Sr5(BO3)3Cl (C2221): theory against experiment

Volume: calculated: PBE0 14.71 Å³/atom; r2SCAN 14.68 Å³/atom | experiment: 14.64 Å³/atom (diffraction)